r2SCAN meta-GGA predicts that CoPtCuAl5 (P4mm, #99) has a density of electronic states g(E) within roughly 0.2 eV on either side of the Fermi level of 0.323 states/eV per atom, a DOS spin polarization near EF of 10.89 % and a largest on-site spin moment of 0.845 μ_B.

r2SCAN meta-GGA gives Hf2ZrSiO8 (P-42m, #111) (constrained to the Hf2ZrTiO8 lattice) a mean nearest-neighbor separation of 1.907 angstrom and a ⟨d⟩ from the Si site to its 4 NNs of 1.681 angstrom.

PBEsol+DMFT gives Cr2Rh3 (I4/mmm, #139) (applied [110]–[001] shear of +4.5%) a largest long-lived d-shell local moment in the paramagnetic state of 0.644 μ_B, a max. instantaneous d moment of 2.210 μ_B and a quasiparticle mass renormalisation of 1.485.

HSE06+D3(BJ) predicts that P4SO6 (P21/c) has a cell volume per atom of 15.8 Å³ per atom.

r2SCAN meta-GGA predicts that Mg3WO6 (R3) has a directionally averaged hole effective mass (harmonic mean) of 1.937 mₑ, a Voigt–Reuss–Hill shear modulus of 87.76 GPa, a modulus of elasticity (Hill average) of 223.0 GPa, a c11 of 297.8 GPa and a c12 of 117.1 GPa.

r²SCAN+D3(BJ) predicts that Pt5SSe8Te (P3m1) (+2.25% biaxial strain in the (0001) plane) has a density of electronic states g(E) within roughly 0.4 eV on either side of the Fermi level of 0.262 states/eV per atom, an E(ε) − E(0) of 10.81 meV atom⁻¹ and a mean in-plane stress (negative in compression) of 3.577 GPa.

DFT-LDA gives MgZn5S3Te3 (P3m1, #156) (ε_[11-20] = -0.75%, uniaxial) a theoretical min. direct gap of 0.271 eV.

r2SCAN meta-GGA gives Ta2Ir5Co (Amm2) (+1% biaxial strain in the (001) plane) a lattice parameter along the a axis of 4.461 angstrom, a unit-cell edge length b of 5.565 angstrom, a cell length c of 9.442 angstrom, a density of 19.58 g/cc, a mean nearest-neighbor separation of 2.691 angstrom and a shortest bond length from Co to its first coordination sphere of 2.683 angstrom.

PBEsol+DMFT predicts that Ta5Cr3 (P4/mmm, #123) has a largest long-lived d-shell local moment in the paramagnetic state of 0.324 μ_B, a max. instantaneous d moment of 1.888 μ_B and a quasiparticle mass renormalisation of 1.196.

r2SCAN meta-GGA predicts that Al3B4N6As (R3m, #160) (remark: doubtful: a label or description may not fit the structure that was computed) has a maximum first-shell bond length around arsenic of 1.937 angstrom.

r2SCAN meta-GGA gives CoIn4Cu5 (P3m1, #156) a magnetization M of 0.17 μB/atom.

HSE06+D3 gives tetrafluoromethane phase II (at 6 GPa) a cell volume per atom of 9.9 Å³ per atom. As measured, CF4 (C2/c) at ambient pressure has a volume of 13.32 Å³/atom (diffraction).

r²SCAN+rVV10 predicts that MgCdCl2 (C2/m, #12) has a formation energy of -1.47 eV atom⁻¹.

DFT (PBEsol) gives Co6AlGa (P4/mmm, #123) (-0.75% (110) biaxial strain) a density of electronic states g(E) within roughly 0.2 eV on either side of the Fermi level of 1.438 states/eV per atom, a DOS spin polarization near EF of -72.21 %, a largest on-site spin moment of 1.555 μ_B, an E(ε) − E(0) of 1.080 meV atom⁻¹ and a mean in-plane stress (negative in compression) of -2.123 GPa.

TM gives K2CaSnO4 (P2/m, #10) (remark: doubtful) a directionally averaged hole effective mass (harmonic mean) of 1.251 mₑ.

DFT (PBEsol) predicts that Fe3NiSi4 (R3, #146) (at 2.5 GPa) has a volumetric strain of -1.055 %.

DFT (PBEsol) predicts that TGG (Tb3Ga5O12) has a magnetization M of 0.90 μB/atom.

DFT (PBEsol) gives ScNbRuIn (P4mm, #99) a lowest zone-center optical phonon frequency (negative if imaginary) of 96.33 cm⁻¹.

v2-sregTM predicts that MgAl2Te4 (Ama2, #40) has an electron effective mass m* of 0.22 mₑ.

MS-PBEl predicts that Ni3Ag5 (Cmmm, #65) (nonmagnetic calculation) (remark: doubtful: it includes the strain energy of another functional's geometry) has an energy with respect to the ferromagnetically initialized state of 23.91 meV per Ni atom.

DFT (PBEsol) predicts that Na2PdNiO4 (P2/m, #10) (spin spiral, turn angle 120°) has a density of electronic states g(E) within roughly 0.4 eV on either side of the Fermi level of 0.403 states/eV per atom, a largest on-site spin moment of 1.398 μ_B and an energy relative to the FM-initialized state of 15.74 meV per Ni atom.

PET-MAD-S 1.6 (machine-learned potential) gives K6Na6BiP3 (Cm, #8) a Voigt–Reuss–Hill shear modulus of 11.44 GPa, a modulus of elasticity (Hill average) of 28.25 GPa, a Poisson's ratio (Voigt–Reuss–Hill average) of 0.235, a longitudinal sound speed in the polycrystalline material of 3.811 km/s, a transverse elastic wave velocity in the polycrystal of 2.243 km/s and a θD from elastic constants of 236.1 K.

PET-OMat-S (machine-learned potential) predicts that Cu2Mn2TeO6 (C2/m, #12) (remark: not the ground state) has a bulk elastic modulus of 78 GPa.

r2SCAN meta-GGA predicts that K3TeO3F3 (R3, #146) (+1.5% (0001) biaxial strain) has a theoretical min. direct gap of 3.445 eV.

DFT (PBEsol) predicts that ZnAlAsSe (R3m, #160) (remark: without LO-TO splitting) has an ω_max(Γ) of 363 cm⁻¹.

vdW-DF-cx predicts that MgAg2F8 (I422, #97) has a formation energy of -1.75 eV atom⁻¹.

PET-OMat-S (machine-learned potential) predicts that Hf3C2N (P-3m1, #164) has a lowest zone-center optical phonon frequency (negative if imaginary) of 97.11 cm⁻¹.

EAM (force field) gives Ni3Al5 (C2/m, #12) (-3% (001) biaxial strain) a cell volume per atom of 12.5 Å³ per atom.

SevenNet-l3i5 (machine-learned potential) gives Au6Si (R-3m, #166) a cell volume per atom of 18.0 Å³ per atom.

DFT (PBEsol) gives Ni2SnSb (P-6m2, #187) a density of electronic states g(E) within roughly 0.2 eV on either side of the Fermi level of 0.491 states/eV per atom and a ⟨vF⟩ of 6.571 10⁵ m/s.

DFT (PBEsol) gives CaTi2O4 (Cmcm, #63) ((001) in-plane biaxial strain of +1%, no out-of-plane cell relaxation) a theoretical band gap Eg of 0.00 eV.

LAK predicts that Pt7Sn (Fm-3m) (remark: doubtful: it includes the strain energy of another functional's geometry) has a formation energy of -0.15 eV atom⁻¹.